Calculated properties

DFT-HSE06 predicts that KBO2 in R-3c has a calculated minimum direct band gap of 5.87 eV.

rev-vdW-DF2 predicts that graphite (C) in P63/mmc has an average volume per atom of 8.8 Å3/atom. In experiments on it, the volume is 8.82 Å³/atom (diffraction).

r²SCAN+D4 gives chalcopyrite ZnSiAs2 a calculated E_gap of 1.41 eV. Experimentally, it has a band gap of 1.74 eV (experimental pseudodirect gap quoted from Landolt-Börnstein).

DFT-PBEsol gives orthorhombic ErFeO3 in Pnma an electronic contribution to the dielectric constant of 16.1.

r²SCAN+D3 predicts that cubic GdB6 in Pm-3m has a ΔE_f of -0.50 eV atom⁻¹.

DFT-HSE06 predicts that rock-salt YbS in Fm-3m (r2SCAN-optimized structure) has a calculated minimum direct band gap of 0.88 eV.

rev-vdW-DF2 predicts that zinc-blende CdTe in F-43m has a cell length a of 6.556 Å. In experiments on it, a = 6.48 Å (β, cubic).

LAK predicts that TaPt3 in P21/m has a cell length a of 4.948 Å, a cell length b of 5.625 Å, a lattice parameter c of 9.425 Å and a lattice parameter β of 100.52 °.